DFT results

## α-GeSe [Pnma]
HSE06@PBE results
calculated VBM–CBM gap: 1.26 eV
expt.: band gap 1.0 eV (single crystal, optical absorption)

## Na₂MnZnSb₂ [P-4m2], (001) in-plane biaxial strain of +1%
PBE results
calculated VBM–CBM gap: 0.41 eV